DFT results

Task: estimate the PET-MAD-S 1.6 (machine-learned potential) result for zinc-blende boron phosphide in F-43m (-1% uniaxial strain parallel to [110]).
Answer: average volume per atom 11.6 Å³/atom
When unstrained BP (F-43m) is measured, the volume is 11.77 Å³/atom (diffraction).

Task: estimate the DFT (r2SCAN) result for MnNi3Ga2 in P-3m1 (+1.5% biaxial strain parallel to (0001)).
Answer: a-axis lattice constant 4.130 Å, c-axis lattice parameter 4.987 Å, density 8.351 g cm⁻³, mean NN distance 2.467 Å, minimum first-shell distance around Ni 2.454 Å and d_max from Ni to its first coordination shell 3.065 Å

Task: estimate the hybrid DFT (HSE06) result for Mo2Cr3Fe in R-3m.
Answer: ΔEf 0.94 eV atom⁻¹

Task: estimate the DFT-PBEsol result for Na2HgSiS3Se in Cm (at the lattice parameters of Ag2HgSiS3Se).
Answer: computed minimum direct band gap 1.492 eV